DFT results

ordered K0.5Li0.5N3 (I222, no. 23) | r²SCAN | V/N: 14.8 Å3/atom
SrLuRuH5 (Imm2) | r²SCAN | V/N: 11.7 Å3/atom
Ta3Ru4Rh2B6 (P1) | r²SCAN | V/N: 11.2 Å3/atom
Li2S (Fm-3m, no. 225) | LDA | V/N: 14.4 Å3/atom; vs experiment: volume 15.62 Å³/atom (diffraction)
WPaB2 (Pnma, no. 62) | r²SCAN | V/N: 13.2 Å3/atom
Ga2ZnO4 (Imma, no. 74) | r²SCAN | V/N: 10.3 Å3/atom
PbSrNa2 (Pnma, no. 62) | r²SCAN | V/N: 34.0 Å3/atom
Ca2Bi5Sb (P4/mmm) | r²SCAN | V/N: 30.3 Å3/atom
KGeSiH (P21/m, no. 11) | r²SCAN | V/N: 20.8 Å3/atom
Na4SbH (Cmc21, no. 36) | r²SCAN | V/N: 23.0 Å3/atom
AgSbTe2 (P3m1, no. 156) | HSE06 | V/N: 31.6 Å3/atom; vs experiment: AgSbTe2 (P4/mmm): volume 27.91 Å³/atom (293 K, diffraction)
ScLiAs2O7 (C2, no. 5) | r²SCAN | V/N: 12.5 Å3/atom
AlMgSbTe (R3m, no. 160) | r²SCAN+rVV10 | V/N: 31.2 Å3/atom
SnAg2 (Pnma, no. 62) | r²SCAN | V/N: 19.8 Å3/atom
AgMgGe (P4/nmm, no. 129) | PBEsol | V/N: 18.6 Å3/atom
Al2Ba2GeSi (P-6m2, no. 187) | r²SCAN+rVV10 | V/N: 27.8 Å3/atom
Be2Sc2YP2 (R-3m, no. 166) | r²SCAN | V/N: 17.4 Å3/atom
TaCsSeF4 (P4/m, no. 83) | r²SCAN+rVV10 | V/N: 21.1 Å3/atom
AuPdCs2 (P-3m1, no. 164) | r²SCAN+rVV10 | V/N: 37.0 Å3/atom
Ru2La3Ge3 (Cmcm, no. 63) | r²SCAN | V/N: 23.0 Å3/atom
ordered Ta0.5Nb0.5 (Pm-3m, no. 221) | r²SCAN | V/N: 18.1 Å3/atom
rock-salt AlN | r²SCAN | V/N: 8.2 Å3/atom; vs experiment: AlN (P63mc): volume 10.43 Å³/atom (diffraction)
Ti2Cu3Li4O9 (C2/m, no. 12) | r²SCAN | V/N: 9.7 Å3/atom
ScTlS2 (P63/mmc, no. 194) | r²SCAN | V/N: 23.2 Å3/atom
Sc3RuC4 (Immm) | LDA | V/N: 11.0 Å3/atom; vs experiment: volume 11.51 Å³/atom (293 K, diffraction)
Tl2Ge2Te3 (C2) | r²SCAN+rVV10 | V/N: 31.1 Å3/atom
CaLiAs (Pnma, no. 62) | optB86b-vdW | V/N: 20.2 Å3/atom
ikunolite (Bi4S3) | r²SCAN+rVV10 | V/N: 28.5 Å3/atom; vs experiment: volume 27.83 Å³/atom (diffraction)
Ni3Cs2S4 (Fmmm, no. 69) | r²SCAN | V/N: 24.6 Å3/atom
ZnGa2SiN4 (Pmn21) | r²SCAN | V/N: 10.8 Å3/atom
SnCaS2 (R-3m, no. 166) | r²SCAN | V/N: 24.3 Å3/atom
ZnRh4B3 (Pmmm, no. 47) | r²SCAN | V/N: 11.1 Å3/atom